| Crystal | Symmetry | System | Functional | Remark | Result | measured |
|---|---|---|---|---|---|---|
| Li3MoSe3F3 | R3 | - | PBEsol+DMFT | - | calculated band gap 0.00 eV | - |
| In5Al2P4As3 | R3m, #160 | - | PET-OMAD-S (machine-learned potential) | - | elastic constant C44 25.73 GPa; Poisson's ratio (Hill average) 0.295; Vickers hardness (empirical estimate) 4.523 GPa; longitudinal speed of sound in a polycrystal 4.715 km/s; transverse speed of sound in a polycrystal 2.545 km/s; elastic Debye temperature 289.0 K | - |
| ScPd2Zn3 | P6/mmm, #191 | - | LDA | - | energy of formation -0.59 eV/atom | - |
| NbRhIr2 | P4/mmm, #123 | on the lattice of NbRhCo2 | PBEsol | - | density of states within about 0.2 eV of the Fermi level 0.338 states/eV per atom; mean Fermi velocity 7.426 10⁵ m/s; Drude plasma energy (mean over directions) 6.654 eV; Drude plasma energy (in the basal plane) 6.767 eV; Drude plasma energy (along c) 6.420 eV; resistivity times mean free path, ρλ (mean over directions) 9.392 10⁻¹⁶ Ω m² | - |
| NbRh | P4/mmm | - | BEEF-vdW | - | volume 16.0 Å³/atom | volume 15.38 Å³/atom (diffraction) |
| Sc2O2Te | P-3m1, #164 | - | PBEsol | - | energy of formation -2.79 eV/atom | - |
| Ca2HfOS3 | Immm, #71 | - | LAK | - | energy of formation -2.44 eV/atom | - |
| dihafnium sulfide (Hf2S) | P63/mmc, #194 | +0.75% biaxial strain in the (0001) plane | MACE-MPA-0 (machine-learned potential) | - | energy relative to the unstrained cell 2.278 meV/atom; mean in-plane stress, positive in tension 2.440 GPa | - |
| LaTaN2O | Ima2 | - | HSE06 | - | calculated band gap 1.88 eV | LaTaN2O (alloy, C2/m): band gap 1.9 eV (optical measurement) |
| TaAgGe2 | P4/nmm, #129 | - | PBEsol | - | bulk modulus 148 GPa | - |
| B4P3Sb | P3m1, #156 | +0.5% uniaxial strain along [1-100] | PBEsol | - | energy relative to the unstrained cell 0.237 meV/atom; uniaxial stress, positive in tension 1.401 GPa | - |
| CaPbCdO2Br2 | Cm, #8 | - | SevenNet-l3i5 (machine-learned potential) | - | energy of formation -1.59 eV/atom | - |
| Ti3CoRh2 | P4/mmm, #123 | - | PBEsol | - | transverse speed of sound in a polycrystal 2.701 km/s; elastic Debye temperature 377.1 K | - |
| NbIrSi | F-43m, #216 | on the lattice of NbIrGe | PET-MAD-S 1.6 (machine-learned potential) | without LO-TO splitting | top optical phonon 276 cm-1 | - |
| Y2LuAlS6 | R3, #146 | - | r2SCAN+SOC | - | volume 22.6 Å³/atom | - |
| VMnIn | I4mm | - | HSE06 | - | lowest optical phonon at the zone centre (negative if imaginary) 159.1 cm⁻¹ | - |
| AgCdAsO4 | I-4 | - | MACE-MPA-0 (machine-learned potential) | - | bulk modulus 34 GPa | - |
| Ga2Se2S | Cm | -1.5% biaxial strain in the (100) plane | r2SCAN+D3(BJ) | - | lattice constant a 19.41 Å; lattice constant b 3.696 Å; lattice constant c 6.060 Å; density 5.034 g/cm³; mean distance to the nearest neighbour 2.365 Å; shortest distance from S to its first shell of neighbours 2.283 Å | - |
| Bi3GaSe6 | R3m | - | HSE06+D3(BJ) | - | volume 25.5 Å³/atom | - |
| NaClF2 | C2/m, #12 | - | r2SCAN | - | lowest optical phonon at the zone centre (negative if imaginary) 143.8 cm⁻¹; mean electronic relative permittivity 2.304; long-wavelength refractive index (mean over directions) 1.518 | - |
| LaNi2As2 | P-3m1, #164 | on the lattice of SrNi2As2 | HSE06 | - | density of states within about 0.2 eV of the Fermi level 0.468 states/eV per atom | - |
| HfSnS2Se2 | Cm, #8 | -3% uniaxial strain along [001] | r2SCAN+D3(BJ) | without LO-TO splitting | top optical phonon 325 cm-1 | - |
| Zn4SSe2Te | I-42m, #121 | -3% uniaxial strain along [001] | AM05+U | - | volume 22.0 Å³/atom | - |
| Se3S | P1, #1 | - | HSE06+D3 | - | highest zone-centre vibration of the computed cell 414.0 cm⁻¹; energy of mixing from S and Se in the C2221 structure 20.78 meV/atom | - |
| Li2TeIBr5 | Cm, #8 | +1% uniaxial strain along [100] | HSE06+D3 | - | calculated band gap 2.78 eV | - |
| ScTa2 | Fd-3m | - | SCAN | - | volume 20.1 Å³/atom | - |
| ScGa4AlP6 | P3m1 | - | PBEsol | - | calculated smallest direct gap 1.636 eV | - |
| ordered Ga0.75Al0.25N | I-42m, #121 | +1.2% biaxial strain in the (001) plane | PBEsol | - | energy relative to the unstrained cell 2.418 meV/atom; mean in-plane stress, positive in tension 3.007 GPa | - |
| Ta3N5 | Cmcm | - | r2SCAN+SOC | - | volume 12.8 Å³/atom | volume 12.82 Å³/atom (diffraction) |
| ordered Mg0.2Cd0.8Te | R3m, #160 | +2.25% uniaxial strain along [1-100], other dimensions held | PBEsol | - | energy relative to the unstrained cell 3.280 meV/atom; uniaxial stress, positive in tension 1.360 GPa | - |
| RbCa2Cl5 | Immm, #71 | at 4.5 GPa | r2SCAN+D3(BJ) | - | static permittivity 6.1 | - |
| MgHgZnSe3 | P3m1, #156 | -3% biaxial strain in the (11-20) plane | HSE06 | without LO-TO splitting | top optical phonon 307 cm-1 | - |